When Co3Cu2AgSn2 (space group Pmm2) is calculated with DFT (PBEsol), the volume is 13.7 Å³/atom.

We ran DFT (PBE) on AlInO₃ (space group Imma) and found that its lattice constant a is 5.317 Å, its lattice constant b is 7.609 Å, its lattice constant c is 5.108 Å, its density is 6.101 g/cm³, its mean distance to the nearest neighbour is 1.961 Å and its mean distance from In to its 5 nearest neighbours is 2.196 Å.

When HfGeN₂O (space group Cc) is calculated with TPSS, the theoretical band gap is 3.54 eV.

In the lab, MoGe2 (Pnma) shows a volume of 15.65 Å³/atom (diffraction). We ran DFT (PBEsol) on α-MoGe₂ and found that its volume is 15.5 Å³/atom.

When Cd substituting for Mg in MgCuAl2 (space group Cmcm) (1 in 12) is calculated with DFT (PBEsol), the substitution energy is 0.61 eV.

When WNbCN (space group Pmm2) is calculated with rev-vdW-DF2, the density of states within about 0.4 eV of the Fermi level is 0.127 states/eV per atom.

We ran DFT (PBEsol) on the (001) Al₅Ni surface (space group P2/m) (19.4 Å film) (remark: doubtful: the cells may differ in a second way, such as a distortion that only some of them made, so their differences needn't come from the stated change) and found that its work function is 4.14 eV.

When the (100) surface of Li2Sn5 (space group P4/mbm) (15.2 Å film) is calculated with RPBE+D3, the density of states within about 0.2 eV of the Fermi level is 0.342 states/eV per atom.

When a neutral missing As atom in CuAu-I ordered GaInAs₂ (32-atom cell) is calculated with DFT (PBEsol), the mean outward shift of the defect site's first shell of neighbours is -0.199 Å and the largest shift of a host atom is 0.574 Å.

We ran DFT (PBEsol) on Sr₄SeS₃ (space group Pm3̄m) and found that its hole mass (harmonic mean over directions) is 0.462 m_e, its shear modulus (Hill average) is 33.08 GPa, its Young's modulus (Hill average) is 81.60 GPa, its highest zone-centre vibration of the computed cell is 200.1 cm⁻¹, its energy of mixing from SrSe and SrS in the Fm-3m structure is 11.06 meV/atom and its Poisson's ratio (Hill average) is 0.233.

As measured, WSeS (P3m1) has an optical gap of 1.89 eV (film, 1 layer, 4 K, reflectance contrast and photoluminescence). When a neutral Se antisite on the W site (next to 6 Se) in WSeS (space group P6̄m2) (24-atom cell) is calculated with HSE06 hybrid DFT, the theoretical widest gap near the Fermi level is 0.384 eV and the theoretical gap between filled and empty levels is 0.000 eV.

We ran DFT (PBEsol) on Ga3AlN2As2 (space group Cmm2) and found that its lattice constant a is 7.116 Å, its lattice constant b is 7.185 Å and its lattice constant c is 5.074 Å.